DFT results

B2 RuAl (space group Pm-3m) by SevenNet-0 (machine-learned potential) => shear modulus (VRH average) 57.54 GPa, Young's modulus E in the Hill approximation 155.8 GPa, C11 241.2 GPa, C12 144.9 GPa, C44 64.84 GPa, νH 0.353; vs experiment: shear modulus = 106 GPa (polycrystal, experimental column of Table 8), Young's modulus = 271 GPa (polycrystal, experimental column of Table 8), Poisson's ratio = 0.28 (polycrystal, experimental column of Table 8)
Mn₂NiGaN (space group P4/mmm, No. 123) by SevenNet-l3i5 (machine-learned potential) => shear modulus (VRH average) 63.19 GPa, Young's modulus E in the Hill approximation 158.8 GPa, C11 388.5 GPa, C12 21.42 GPa, C13 11.11 GPa, C33 180.4 GPa
InBAsSb (space group R3m) by PET-OMAD-S (machine-learned potential) => shear modulus (VRH average) 36.18 GPa, Young's modulus E in the Hill approximation 92.06 GPa, C11 112.6 GPa, C12 39.36 GPa, C13 37.69 GPa, C33 158.1 GPa
MgHg3S2Se2 (space group P3m1) by PET-OMAD-S (machine-learned potential) => shear modulus (VRH average) 11.99 GPa, Young's modulus E in the Hill approximation 33.41 GPa, C11 70.15 GPa, C12 47.48 GPa, C13 37.98 GPa, C33 79.22 GPa
Hf₂Ta₃C₅ (space group C2/m, No. 12) by PET-MAD-S 1.6 (machine-learned potential) => shear modulus (VRH average) 149.0 GPa, Young's modulus E in the Hill approximation 371.1 GPa, νH 0.245, polycrystalline longitudinal sound velocity 5.661 km/s, isotropic aggregate VS 3.290 km/s, Debye temperature ΘD from the average sound velocity 480.4 K
ZrTiN₂I₂ (space group Pmm2, No. 25) by PET-OMAD-S+D3(BJ) (machine-learned potential) => shear modulus (VRH average) 36.40 GPa, Young's modulus E in the Hill approximation 89.98 GPa
fcc Ni by PET-OMat-S (machine-learned potential) => shear modulus (VRH average) 93.11 GPa, Young's modulus E in the Hill approximation 242.9 GPa, C11 283.7 GPa, C12 168.2 GPa, C44 128.3 GPa; vs experiment: shear modulus = 76 GPa (typical value), Young's modulus = 205 GPa (fcc, 288 K), C11 = 246.5 GPa (cubic, single crystal, 298 K), C12 = 152 GPa (single crystal, 293 K, adiabatic), C44 = 124.7 GPa (fcc)
LuInSi₂O₇ (space group C2, No. 5) by MACE-MPA-0+D3(BJ) (machine-learned potential) => shear modulus (VRH average) 65.70 GPa, Young's modulus E in the Hill approximation 172.0 GPa, νH 0.309, polycrystalline longitudinal sound velocity 6.522 km/s, isotropic aggregate VS 3.428 km/s, Debye temperature ΘD from the average sound velocity 493.6 K
NaBeAs (space group P6₃/mmc, No. 194) by PBE => shear modulus (VRH average) 32.96 GPa, Young's modulus E in the Hill approximation 79.37 GPa, C11 151.9 GPa, C12 33.92 GPa, C13 8.94 GPa
face-centered cubic Cu by GFN1-xTB (tight binding) => shear modulus (VRH average) 18.26 GPa, Young's modulus E in the Hill approximation 50.51 GPa, C11 86.93 GPa, C12 64.78 GPa, C44 25.51 GPa, νH 0.383; vs experiment: shear modulus = 48 GPa (polycrystal, 293 K), Young's modulus = 125 GPa (fcc), C11 = 168 GPa (single crystal, 300 K), C12 = 121 GPa (fcc, single crystal, 298 K), C44 = 75.4 GPa (single crystal, 298 K, adiabatic), Poisson's ratio = 0.355 (polycrystal, 300 K)
Ga₂Al₃Sb₄As (space group R3m, No. 160) by MACE-MPA-0 (machine-learned potential) => shear modulus (VRH average) 25.71 GPa, Young's modulus E in the Hill approximation 66.30 GPa, C11 91.47 GPa, C12 35.08 GPa, C13 29.80 GPa, C33 99.60 GPa
Nb₂Cd₃Bi₄ (space group P-43m, No. 215) by MACE-MPA-0 (machine-learned potential) => shear modulus (VRH average) 8.06 GPa, Young's modulus E in the Hill approximation 22.89 GPa, C11 56.55 GPa, C12 42.54 GPa, C44 8.86 GPa, νH 0.419
InScO₃ (space group C2/m, No. 12) by SevenNet-0 (machine-learned potential) => shear modulus (VRH average) 31.26 GPa, Young's modulus E in the Hill approximation 86.96 GPa
Ta₃Mo₄ (space group C2/m, No. 12) by PET-OMAD-S (machine-learned potential) => shear modulus (VRH average) 79.88 GPa, Young's modulus E in the Hill approximation 214.5 GPa, νH 0.343, polycrystalline longitudinal sound velocity 4.961 km/s, isotropic aggregate VS 2.427 km/s, Debye temperature ΘD from the average sound velocity 320.7 K
inverse perovskite Sc₃AlN by MACE-MPA-0 (machine-learned potential) => shear modulus (VRH average) 79.81 GPa, Young's modulus E in the Hill approximation 191.0 GPa, C11 190.2 GPa, C12 62.18 GPa, C44 92.51 GPa, νH 0.196; vs experiment: Young's modulus = 249 GPa (cubic)
GaBNP (space group P3m1, No. 156) by PBEsol => shear modulus (VRH average) 119.9 GPa, Young's modulus E in the Hill approximation 290.2 GPa, C11 353.5 GPa, C12 79.39 GPa, C13 49.54 GPa